Computed values

Formula, Symmetry, System, Method, Remark, Result, expt.
CuSe, P4/nmm, "sheet, 4 layers", revPBE+D3(BJ), -, calculated bandgap energy 0.0 eV, -
beta-Ti3Au, -, "point defect Li(Au), 1/8 substitution", LDA, doubtful: it includes the strain energy of another functional's geometry, substitutional energy 3.1 eV, -
B1 silver monobromide, -, "(001) surface plane, 11.7 Å slab", LDA, -, calculated bandgap energy 0.7 eV, bulk AgBr (Fm-3m): band gap 2.8 eV
HfTiO4, P21/m, -, PBEsol, -, theoretical density 4.375 g cm⁻³; nearest-neighbor distance averaged over all atoms 1.881 angstrom; lattice constant a 6.177 angstrom; lattice parameter b 3.850 angstrom; c lattice constant 9.271 angstrom; β angle of the conventional unit cell 91.33 °, HfTiO4 (Pbcn): density 7.21 g/cm³
Ge2SSe, Pmc21, "sheet, 1 layer", rVV10, -, "calculated direct gap E_g,dir 1.435 eV", "bulk Ge2SSe (alloy, Pnma): smallest direct gap 1.38 eV (polarised absorption and photoreflectance)"
In2Ga2AlAs3P2, Cm, -, SevenNet-l3i5 (machine-learned potential), -, volume per atom 25 A^3/atom, -
lithium osmate, R-3c, "(11-20) surface plane, 5.1 Å slab", r2SCAN, -, average DOS within approximately ±0.2 eV of the Fermi level 0.578 states/eV per atom, -
ordered NbAs1.5P0.5, Cm, "(010) surface plane, 8.3 Å slab", r²SCAN+D3(BJ), doubtful, work function Φ 4.6 eV, -
Li2ClF, P4/mmm, "(110) surface plane, 4.8 Å slab", PBE, "doubtful: the cells may differ in a second way, such as a distortion that only some of them made, so their differences needn't come from the stated change", ionization potential 7.7 eV, -
AlH3, Pnnm, "(010) surface, 11.0 Å film", PBEsol, -, separation of the film's two opposite outermost atomic planes 10.54 angstrom; shortest interatomic distance d_min 1.607 angstrom, -
Al3GaAs2Sb2, Pmm2, -, PBEsol, doubtful, CBM effective mass 0.08 mₑ, -
Hf2GeSi3, C2, "(100) surface, 4.4 Å film", PBEsol, -, specific surface energy 1.7 J m-2, -
Si, Ia-3, "(001) surface, 10.0 Å film, hydrogen-capped", r2SCAN, -, ionization potential 4.4 eV, -
Li4Cl3Br, R-3m, -, PBE, -, calculated bandgap energy 5.1 eV, -
ordered W0.5Mo0.5Se2, P-3m1, "point defect Nb(W), 1/6 substitution", LDA, doubtful: it includes the strain energy of another functional's geometry, substitutional energy -0.8 eV, -
CoTi, Pm-3m, "(110) surface plane, 12.5 Å slab", PBEsol, -, specific surface energy 2.0 J m-2, -